Calculated properties

| crystal | space group | system | theory | result | experiment |
|---|---|---|---|---|---|
| ordered WS1.5Se0.5 | P3m1 | - | GGA-PBEsol | computed band gap 0.8 eV | - |
| ordered Cd0.4Hg0.6S0.6Se0.4 | R3m | - | DFT-LDA | formation energy -0.4 eV atom⁻¹ | - |
| Ti2AlCuO6 | R3 | [1-100] axis strained uniaxially by -1% | rigid-ion Morse (force field) | wavenumber of the lowest-lying optical phonon at the Brillouin zone centre (negative if imaginary) 106.5 1/cm | - |
| CoTiGe2 | Pmn2_1 | - | PET-OMat-S (machine-learned potential) | bulk modulus B_0 133 GPa | - |
| YIn2N3 | P-3m1 | - | revPBE | volume 14 Å³ per atom | - |
| SnPbO3 | P4mm | constrained to the PbTiO3 lattice | PBE0 | computed band gap 4.5 eV | unstrained SnPbO3 (Fd-3m): band gap = 2.8 eV (powder, UV-vis diffuse reflectance) |
| Pb2FeMnY2 | P-4m2 | - | PET-OMat-S (machine-learned potential) | wavenumber of the lowest-lying optical phonon at the Brillouin zone centre (negative if imaginary) 26.76 1/cm | - |
| B2AsSb | R3m | +2% uniaxial strain along [0001], other dimensions held | HSEsol | computed band gap 1.2 eV | - |
| Sn2Se3S | - | sheet | HSE | conduction band minimum below the vacuum level 5.3 eV | - |
| RbO4Cl | F-43m | +1.2% equibiaxial strain in (001) | GGA-PBE | average electron effective mass 0.59 m_e | - |
| MoZrTi2Si4 | Pmm2 | - | PET-OMat-S (machine-learned potential) | volume 16 Å³ per atom | - |
| Cu3AuGe4 | P2/m | - | GGA-PBE | formation energy 0.1 eV atom⁻¹ | - |